Computed values

With r2SCAN0, we obtain for hexagonal zinc sulphide (P6₃mc) (under an applied pressure of 10 GPa) a calculated VBM–CBM gap of 4.92 eV. Experimentally, ZnS (β, zincblende, F-43m) at ambient pressure has a band gap of 3.84 eV.
With PBEsol+SOC, we obtain for LaYPd2Ga2 (P-3m1) (on the lattice of LaScPd2Ga2) a calculated VBM–CBM gap of 0.00 eV.
Calculations on hexagonal HfSiC₂ (P6₃mc) (under an applied pressure of 5 GPa) with WC yield a calculated VBM–CBM gap of 0.96 eV.
Calculations on orthorhombic Mg₂PtAg (Cmmm) with WC yield a calculated VBM–CBM gap of 0.00 eV.
Calculations on tetragonal AlB₂N₂P (I4̄m2) with mBJ yield a calculated VBM–CBM gap of 2.19 eV.
With HISS, we obtain for rhombohedral La₄Lu (R3̄m) (under an applied pressure of 2 GPa) a calculated VBM–CBM gap of 0.00 eV.
Calculations on monoclinic LiAlS₂O₈ (C2/m) with HSE06 hybrid DFT yield a calculated VBM–CBM gap of 7.90 eV.
Calculations on orthorhombic ordered Cd₀.₅Zn₀.₅S (Pmn2₁) with r2SCAN+SOC yield a calculated VBM–CBM gap of 1.92 eV.
With PBEsol0, we obtain for SnPb3STeSe2 (Pmm2) (-1% uniaxial strain along [100]) a calculated VBM–CBM gap of 1.23 eV.
With GGA-PBEsol, we obtain for zabuyelite (lithium carbonate) (C2/c) a calculated VBM–CBM gap of 5.08 eV. Measurements on it find an optical gap of 7.5 eV (roughly, between 7.1 and 7.6 eV by the onset's assumed shape, at 295 K, by reflection electron energy loss spectroscopy).
Calculations on triclinic W₂Mo₂SeS₇ (P1) with rVV10 yield a calculated VBM–CBM gap of 0.88 eV.
With DD-r2SCANH, we obtain for monoclinic Sn₂PbSiO₈ (C2/m) a calculated VBM–CBM gap of 2.82 eV.
Calculations on LT-zirconium molybdate (-2% strain applied along the [001] axis) with HSE06 hybrid DFT yield a calculated VBM–CBM gap of 4.62 eV.
Calculations on tetragonal LaGe₂Al₂ (I4/mmm) with vdW-DF3-opt2 yield a calculated VBM–CBM gap of 0.00 eV. In the lab, LaGe2Al2 (P-3m1) shows a band gap of 0 eV (a metal, no gap).
Calculations on orthorhombic LiY₂O₃H (Immm) with r2SCAN meta-GGA yield a calculated VBM–CBM gap of 2.51 eV.
Calculations on tetragonal FrLiHgS₂ (I4̄m2) ([110], [001] shear strain component = +2.25%) with PBEsol+SOC yield a calculated VBM–CBM gap of 1.02 eV.
Calculations on Si (Ia-3) (at 4 GPa) with SG4 yield a calculated VBM–CBM gap of 0.00 eV. When Si (Ia-3) at ambient pressure is measured, the band gap is 0.03 eV (far-infrared transmission).
With HSE06 hybrid DFT, we obtain for orthorhombic IrPSe (Pmn2₁) (at the lattice parameters of IrPTe) a calculated VBM–CBM gap of 1.19 eV.
Calculations on tetragonal CuInSiS₄ (I4̄) (-0.5% (001) biaxial strain) with HSE06 hybrid DFT yield a calculated VBM–CBM gap of 2.80 eV.
With GGA-PBEsol, we obtain for cubic NiCuIn (F4̄3m) (at the lattice parameters of NiAuIn) a calculated VBM–CBM gap of 0.00 eV.
With r2SCAN meta-GGA, we obtain for CaCuGe (P63/mmc) (remark: doubtful: it relaxed to a cell whose proportions differ from the given one's by over 8%) a calculated VBM–CBM gap of 0.00 eV.
Calculations on ZnIn2S2Se2 (P1) with SCAN0 yield a calculated VBM–CBM gap of 3.06 eV.
With GW (G0W0@HSE06), we obtain for BaSrMgP2 (Cm) a calculated VBM–CBM gap of 1.98 eV.
Calculations on orthorhombic ordered Hg₀.₂₅Cd₀.₇₅Te (Amm2) with LDA+SOC yield a calculated VBM–CBM gap of 0.00 eV. Experiment gives Hg0.25Cd0.75Te (alloy, F-43m) an optical gap of 1.03 eV (film, electrodeposited, annealed at 300 C, optical absorption).
With HSE06 hybrid DFT, we obtain for rhombohedral BaCuSn₂ (R3̄m) a calculated VBM–CBM gap of 0.00 eV.
Calculations on CuHg2InSe4 (I-42m) (on the lattice of CuHg2GaSe4) with rSCAN yield a calculated VBM–CBM gap of 0.00 eV.
Calculations on orthorhombic RbKLiTiOF₅ (Imm2) with GGA-PBEsol yield a calculated VBM–CBM gap of 4.01 eV.
With PBEsol+SOC, we obtain for monoclinic ordered Sn₀.₃₇₅Si₀.₃₇₅Ge₀.₂₅ (Cm) a calculated VBM–CBM gap of 0.00 eV.
Calculations on InAl3N4 (Amm2) (-2.4% uniaxial strain along [100], other dimensions held) with PBEsol+SOC yield a calculated VBM–CBM gap of 1.88 eV.
Calculations on rhombohedral indium(III) sulfide (R3̄c) (+1% (101̄0) biaxial strain) with DD-r2SCANH yield a calculated VBM–CBM gap of 1.67 eV. In experiments on unstrained In2S3 (β, I41/amd), the band gap is 2.0 eV.
With r2SCAN meta-GGA, we obtain for tetragonal GaGe₂Sb (I4̄2d) (under an applied pressure of 3 GPa) a calculated VBM–CBM gap of 0.30 eV.
With HSE06 hybrid DFT, we obtain for orthorhombic K₂AuBr₂Cl₂ (Cmmm) (-1% (001) biaxial strain) a calculated VBM–CBM gap of 0.00 eV.